PET-OMat-S (machine-learned potential) predicts that Pb$_3$C$_2$Ge (space group Imm2) has an enthalpy of formation of 1.1 eV per atom.

PBE gives HfMoTi2O8 (space group P422) a maximum atom-resolved spin moment of 1.590 Bohr magnetons.

r²SCAN gives TaTiRu$_2$Co$_2$ (space group Imm2) ((010) in-plane biaxial strain of -3%) a N(E) within ~0.2 eV of E$_F$ of 1.141 states/eV per atom, a strain energy per atom of 32.80 meV per atom and an average in-plane normal stress (+ tensile, − compressive) of -13.05 GPa.

SCAN gives BaPbHf2O6 (space group Pmm2) (+0.8% uniaxial strain along [001]) a strain energy per atom of 0.569 meV per atom and an applied uniaxial stress (σ > 0 for tension) of 1.611 GPa.

LAK predicts that TaNb$_2$ (space group Fmmm) ((001) in-plane biaxial strain of -2.4%) has a N(E) within ~0.2 eV of E$_F$ of 1.325 states/eV per atom and a Fermi velocity averaged over the Fermi surface of 4.897 10⁵ m/s.

r²SCAN predicts that WTiO$_4$ (space group Cmmm) ((010) in-plane biaxial strain of -1%) has a N(E) within ~0.2 eV of E$_F$ of 0.587 states/eV per atom.

mBJ predicts that W$_3$MoSe$_8$ (space group Pmm2) has a calculated band gap of 1.1 eV.

PBEsol+D3 predicts that alpha-SnO (space group P4/nmm) (+2.4% biaxial strain in the (001) plane) has a calculated lowest direct band-gap energy E$_{dir}$ of 1.767 eV. When unstrained SnO (P4/nmm) is measured, the smallest direct gap is 2.5 eV.

LDA gives Ca2ScVO6 (space group I4/m) (-1% biaxial strain in the (001) plane) a strain energy per atom of 2.224 meV per atom and an average in-plane normal stress (+ tensile, − compressive) of -3.318 GPa.

PBEsol gives SnGeSi$_2$O$_8$ (space group Imm2) ((010) in-plane biaxial strain of -2%) a V/N of 9 A^3/atom.

PBEsol gives GaAl$_5$P$_6$ (space group Cm) ((100) in-plane biaxial strain of +3%) a lattice parameter a of 16.36 Å, a b lattice parameter of 3.982 Å, a c of 7.963 Å, a crystal density of 2.576 g/cm3, a mean nearest-neighbour distance of 2.389 Å and a shortest Al–X distance (X in the first shell) of 2.388 Å.

BLYP predicts that Ti (space group Fm-3m) has a V/N of 18 A^3/atom. In experiments on Ti (P63/mmc), the volume is 17.66 Å³/atom (diffraction).

PBEsol predicts that Mn2ZnAl (space group P4/mmm) (+2.25% shear strain between [110] and [001]) has a net magnetization of 1.2 μ_B/atom.

PBEsol predicts that a sheet of PtSTe has a mean nearest-neighbour distance of 2.525 Å.

HSEsol gives Na3GdBr6 (space group R3) (+0.75% uniaxial strain along [0001]) a net magnetization of 0.7 μ_B/atom.

PET-OMAD-S (machine-learned potential) gives Ag$_2$Ge$_2$O$_3$ (space group R-3m) a frequency of the lowest Γ-point optical mode (negative values denote imaginary frequencies) of -144.1 cm-1.

HSE06@PBE gives Pb$_3$HfSn$_2$O$_9$ (space group P4/mmm) (at 2.5 gigapascals) a calculated band gap of 3.3 eV.

GW (G₀W₀@LDA) predicts that HfSnS$_3$Se (space group P3m1) (uniaxial strain ε = -1.2% along [1-100]) has a calculated band gap of 0.9 eV.

HSE06@PBE gives PbSi$_2$N$_4$ (space group Pm) (at 10 gigapascals) a calculated band gap of 1.8 eV.

PET-MAD-S 1.6 (machine-learned potential) gives NbCu (space group P4/nmm) a V/N of 15 A^3/atom.

PBEsol gives Cd2AsI (space group R-3m) a lattice parameter a of 4.142 Å, a c of 21.01 Å, a crystal density of 6.811 g/cm3, a mean nearest-neighbour distance of 2.864 Å, a shortest I–X distance (X in the first shell) of 3.214 Å and a distance from I to its farthest first-shell neighbor of 3.214 Å.

r²SCAN gives LaYSc$_2$O$_6$ (space group P-3m1) ((0001) in-plane biaxial strain of -1%) a strain energy per atom of 2.410 meV per atom and an average in-plane normal stress (+ tensile, − compressive) of -2.607 GPa.

r²SCAN+rVV10 predicts that Ta$_3$NbCo$_8$ (space group R3m) (remark: doubtful: it includes the strain energy of another functional's geometry) has an enthalpy of formation of -0.1 eV per atom.

LDA predicts that gray elemental selenium (remark: doubtful: it relaxed to a cell whose proportions differ from the given one's by over 8%) has a calculated lowest direct band-gap energy E$_{dir}$ of 0.225 eV. Experiment gives it a smallest direct gap of 1.95 eV (at an unstated temperature).